When the bismuth oxide Bi2O5 (space group C2/c) is calculated with DFT (r2SCAN), the volume is 13.5 Å³/atom. We ran r2SCAN+U on wolframite-type MnMoO4 and found that its volume is 11.4 Å³/atom. In the lab, MnMoO4 (C2/m) shows a volume of 14.23 Å³/atom (diffraction). We ran DFT (r2SCAN) on the holmium nickel silicide Ho2NiSi (space group P2_1/m) and found that its volume is 20.8 Å³/atom. We ran DFT (r2SCAN) on La3GdO (space group Pm-3m) and found that its volume is 28.2 Å³/atom. We ran DFT (r2SCAN) on the silver nickel fluoride Ag6NiF12 (space group R-3) and found that its volume is 14.1 Å³/atom. When ScTi2Ga4 intermetallic (space group I4/mmm) is calculated with DFT (r2SCAN), the volume is 16.8 Å³/atom. We ran DFT (r2SCAN) on the magnesium chromium oxide MgCrO4 (space group C2/m) and found that its volume is 12.3 Å³/atom. In the lab, it shows a volume of 12.47 Å³/atom (diffraction). When TaVNi intermetallic (space group Amm2) is calculated with DFT (r2SCAN), the volume is 13.7 Å³/atom. We ran DFT (r2SCAN) on V3Si2O8 (space group P2_1/c) and found that its volume is 10.9 Å³/atom. We ran DFT (r2SCAN) on α-cristobalite SiO2 (space group P4_12_12) and found that its volume is 14.3 Å³/atom. In experiments on SiO2 (P41212), the volume is 14.27 Å³/atom (diffraction). When Ruddlesden-Popper Sr3Fe2O7 is calculated with DFT (r2SCAN), the volume is 12.3 Å³/atom. When Sr3Fe2O7 (P4/mmm) is measured, the volume is 12.60 Å³/atom (diffraction). When the cesium strontium tin selenide Cs4SrSn3Se9 (space group R3) is calculated with r2SCAN+rVV10, the volume is 34.9 Å³/atom. Experiment gives it a volume of 34.71 Å³/atom (293 K, diffraction). We ran DFT (r2SCAN) on ScZr3N (space group Pm-3m) and found that its volume is 19.1 Å³/atom. We ran DFT (r2SCAN) on Bi6O8S (space group R-3) and found that its volume is 18.7 Å³/atom. We ran HSE06+D3 on CuZn2GaTe4 (space group I-42m) and found that its volume is 26.9 Å³/atom. When Ca2Al7 intermetallic (space group R-3m) is calculated with DFT (r2SCAN), the volume is 20.1 Å³/atom. When rock salt CaSe is calculated with r2SCAN+rVV10, the volume is 25.8 Å³/atom. When Sr2AlO3F (space group P4/nmm) is calculated with DFT (r2SCAN), the volume is 13.1 Å³/atom. When the manganese iron oxide MnFe2O4 (space group Imma) is calculated with r2SCAN+U, the volume is 11.0 Å³/atom. In experiments on MnFe2O4 (Fd-3m), the volume is 10.96 Å³/atom (diffraction). When the scandium hafnium nitride Sc3HfN4 (space group Cmmm) is calculated with DFT (r2SCAN), the volume is 11.4 Å³/atom. We ran DFT (r2SCAN) on Sc2NS (space group P63/mmc) and found that its volume is 14.4 Å³/atom. We ran DFT (r2SCAN) on Sc5ZrCu4 intermetallic (space group P4mm) and found that its volume is 18.4 Å³/atom. When CaFe2O4-type SrY2O4 is calculated with HSEsol, the volume is 14.2 Å³/atom. In experiments on it, the volume is 14.58 Å³/atom (diffraction). We ran DFT (r2SCAN) on TiNiGa intermetallic (space group P-62m) and found that its volume is 13.6 Å³/atom. In experiments on TiNiGa (P-62m), the volume is 14.08 Å³/atom (diffraction). When Pr2Co2SnC (space group Immm) is calculated with DFT (r2SCAN), the volume is 19.8 Å³/atom. When tetragonal Heusler Rh2FeSn is calculated with DFT (r2SCAN), the volume is 14.9 Å³/atom. When the yttrium iron silicide YFe2Si2 (space group I4/mmm) is calculated with DFT (r2SCAN), the volume is 15.6 Å³/atom. We ran r2SCAN+rVV10 on the indium zirconium telluride In2Zr3Te6 (space group C2/m) and found that its volume is 30.7 Å³/atom. When Zr4IrGa (space group I422) is calculated with DFT (r2SCAN), the volume is 20.1 Å³/atom. When HoMn6Sn6 (space group P6/mmm) is calculated with DFT (r2SCAN), the volume is 19.2 Å³/atom. We ran DFT (r2SCAN) on the magnesium gold tin sulfide MgAu2SnS4 (space group P-42m) and found that its volume is 23.4 Å³/atom. We ran r2SCAN+rVV10 on the vanadium telluride V3Te (space group Pm-3n) and found that its volume is 14.4 Å³/atom.